First-principles data

| formula | space group | system | method | remark | result | experimental value |
|---|---|---|---|---|---|---|
| La3ScPt4 | P4/mmm | - | SevenNet-0 (machine-learned potential) | - | formation energy -1.13 eV per atom | - |
| Pd4Al | I4/m | - | DFT (PBEsol) | - | N(E) within ~0.2 eV of E_F 0.601 states/eV per atom | - |
| Ga2PAs | P-3m1, no. 164 | at the lattice parameters of Al2PAs | r2SCAN meta-GGA | - | mean distance to the closest neighbouring atom 2.539 angstrom; mean distance between the Ga site and its first-shell neighbors 2.619 angstrom | - |
| Fe4Pd3Ni | I4/mmm | +1.6% biaxial strain in the (001) plane, other dimensions held | DFT (PBEsol) | - | N(E) within ~0.2 eV of E_F 0.680 states/eV per atom; spin polarization near E_F -59.98 %; largest local spin magnetic moment μ_spin 2.859 μ_B; strain energy per atom 8.381 meV atom⁻¹; mean in-plane stress σ_∥ (positive = tensile) 6.591 GPa | - |
| C7H6P2 | P2_1, no. 4 | - | r²SCAN+D3(BJ) | - | cell volume per atom 11.7 Å3/atom | - |
| Ta2TiGe3C6 | P3m1 | - | PET-MAD-S 1.6 (machine-learned potential) | - | bulk elastic modulus 179 GPa | - |
| HfCuIr2Co2Al2 | P-4m2 | +3% biaxial strain in the (001) plane | DFT (PBEsol) | - | cell volume per atom 13.6 Å3/atom | - |
| C14H4Te12 | P2_1, no. 4 | - | rev-vdW-DF2 | - | calculated band gap 0.65 eV | - |
| CsCoBr3 | Pm-3m | - | WC | not the ground state; doubtful: it includes the strain energy of another functional's geometry | formation energy -0.92 eV per atom | - |
| MnZnF4 | P1, no. 1 | - | r2SCAN meta-GGA | not the ground state | formation energy -2.74 eV per atom | - |
| RhPt6Ag3 | P3m1, no. 156 | - | HSE06 hybrid DFT | doubtful | formation energy -0.02 eV per atom | - |
| Rb2AsGeH | P2_1/m, no. 11 | - | HSE06 hybrid DFT | - | calculated band gap 0.93 eV | - |
| CsHTe | P21/m | - | DFT (PBEsol) | doubtful | electron effective mass 0.66 mₑ | - |
| Ir4CuNi3 | Fmm2 | - | DFT-LDA | - | calculated band gap 0.00 eV | - |
| NbMn2Ga | Fm-3m, no. 225 | - | PBEsol+DMFT | - | calculated band gap 0.00 eV | - |
| ScNb4Fe5 | P4/mmm, no. 123 | uniaxially strained by +2.4% along [100] | DFT (PBEsol) | - | N(E) within ~0.2 eV of E_F 0.832 states/eV per atom; spin polarization near E_F 62.26 %; largest local spin magnetic moment μ_spin 1.157 μ_B; strain energy per atom 4.499 meV atom⁻¹; applied uniaxial stress (σ > 0 for tension) 4.743 GPa | - |
| Sb2Se2Te | R-3m, no. 166 | uniaxially strained by +2% along [11-20], zero transverse strain | rVV10 | - | strain energy per atom 2.840 meV atom⁻¹; applied uniaxial stress (σ > 0 for tension) 1.483 GPa | - |
| CaCu2SiSe3Te | Amm2, no. 38 | ordered Cm structure with 41% unlike-atom pairs | PET-MAD-S 1.6 (machine-learned potential) | - | bulk elastic modulus 54 GPa | - |
| HfTa2Mn3 | I4/mmm | I4/mmm order with 56% unlike pairs | DFT (PBEsol) | - | formation energy -0.23 eV per atom | - |
| RuZrNbN2 | R3m | - | PET-OMat-S (machine-learned potential) | - | formation energy -0.81 eV per atom | - |
| SnSi2O6 | C222 | - | CHGNet 0.3.0 (machine-learned potential) | - | cell volume per atom 16.9 Å3/atom | - |
| Zr2FeSi3 | P6_3/mmc, no. 194 | - | HISS | - | calculated band gap 0.00 eV | - |
| Ti2V2C3N | R-3m, no. 166 | - | HSE06 hybrid DFT | - | N(E) within ~0.2 eV of E_F 0.315 states/eV per atom; arithmetic mean of the Voigt and Reuss shear moduli 230.6 GPa; Young's modulus (Voigt–Reuss–Hill average) 557.6 GPa; c11 620.8 GPa; c12 141.8 GPa; c13 187.8 GPa | Ti2V2C3N (alloy, Fm-3m): Young's modulus = 450 GPa (sound velocity) |
| Ti5In3 | Cmmm | - | PET-MAD-S 1.6 (machine-learned potential) | - | cell volume per atom 18.6 Å3/atom | - |
| UCuBi2 | P4/nmm, no. 129 | - | DFT (PBEsol) | not the ground state | cell volume per atom 23.3 Å3/atom | - |
| Ru3GaC | Pm-3m, no. 221 | - | r²SCAN+rVV10 | - | cell volume per atom 12.7 Å3/atom | - |
| InAlO3 | R3c, no. 161 | - | MACE-MPA-0 (machine-learned potential) | - | bulk elastic modulus 167 GPa | - |
| Ru2O2I3Br | C2, no. 5 | - | r²SCAN+rVV10 | - | formation energy -0.73 eV per atom | - |
| Sr3Ga3Si2SbO14 | P321, no. 150 | - | r2SCAN meta-GGA | - | formation energy -2.74 eV per atom | - |
| ScCoC | P4_2/mmc, no. 131 | FM | DFT (PBEsol) | - | lattice parameter along the a axis 3.531 angstrom; c-axis lattice parameter 6.041 angstrom; theoretical density 5.112 g/cm^3; mean distance to the closest neighbouring atom 1.951 angstrom | - |
| Bi2S3 | P31c, no. 159 | - | DFT-LDA | - | calculated lowest direct bandgap 0.908 eV | Bi2S3 (Pnma): smallest direct gap = 1.7 eV (electrodeposited film) |
| Au2CdGeS4 | Pmn2_1, no. 31 | - | LAK | doubtful: it includes the strain energy of another functional's geometry | formation energy -0.40 eV per atom | - |